Computed values

Compound; Space group; System; Functional; Remark; Result; observed
LaCuOS; P4/nmm; -; PBE; -; "lattice parameter a 3.998 Å; lattice constant c 8.548 Å; ρ 6.090 g/cm^3; mean NN distance 2.395 Å; closest atom–atom distance 2.368 Å"; a = 3.993, c = 8.553 Å (ZrCuSiAs type), density 6.14 g/cm³ (measured density)
WSiC2; R3m; Ga substituting for Si, 14.3% Ga; r2SCAN; -; electronic DOS in a window of about ±0.4 eV centered on the Fermi energy 0.339 states/eV per atom; -
rock-salt HfN; Fm-3m; neutral N interstitial, 32-atom cell; PBE; -; electronic DOS in a window of about ±0.4 eV centered on the Fermi energy 0.289 states/eV per atom; -
GeSiO4; Pmn21; (100) surface, 8.4 Å film; LDA; -; theoretical band-gap energy 0.93 eV; -
WSO6; R-3; -; r2SCAN; -; reciprocal of the direction-averaged inverse hole effective mass 2.809 m_e; -
trigonal YScInN3; P3m1, no. 156; (11-20)-oriented surface, thickness t = 6.7 Å; PBE; -; ionization potential (IP) 3.81 eV; -
2H-WTe2; P6_3/mmc, no. 194; two-dimensional structure, layer count 3; LDA; -; theoretical band-gap energy 0.94 eV; WTe2 (1T' monolayer, Pmn21): band gap 0.06 eV (monolayer, film, doped, ARPES)
trigonal MoSSe; P-3m1, no. 164; -; PBE+D3(BJ); -; average volume per atom 18.5 Å³/atom; -
trigonal Cs4BaNa7; P-3m1, no. 164; -; PBEsol; -; average volume per atom 54.0 Å³/atom; -
orthorhombic ordered Zr0.5Ti0.5Si2; F222, no. 22; -; PBEsol; doubtful: it includes the strain energy of another functional's geometry; enthalpy of formation -0.63 eV/atom; -
Zr2SiGe3; Cm; -; r2SCAN; doubtful: it includes the strain energy of another functional's geometry; enthalpy of formation -0.63 eV/atom; -
Cd3SSe2; Cm; Cl substituting for S (site 1 of 2), 1 in 6; BLYP; doubtful: it includes the strain energy of another functional's geometry; substitutional energy 0.23 eV; -
Mg2ClBr3; P2/m; sheet, 1 layer; HSE06@PBE; -; theoretical lowest direct band-gap energy E_dir 6.122 eV; -
orthorhombic SnHfSi2O8; Imm2, no. 44; -; PBEsol; doubtful: it includes the strain energy of another functional's geometry; enthalpy of formation -2.62 eV/atom; -
IrCoAl2; -; (110)-cut slab, ~8 Å thick; PBE; -; electronic DOS in a window of about ±0.2 eV centered on the Fermi energy 0.619 states/eV per atom; -
orthorhombic Ni3Pd; Pmmn, no. 59; (100)-oriented surface, thickness t = 4.2 Å; PBE; -; "electronic DOS in a window of about ±0.2 eV centered on the Fermi energy 1.870 states/eV per atom; DOS spin polarization near E_F -78.96 %; largest on-site spin moment 0.762 μ_B"; -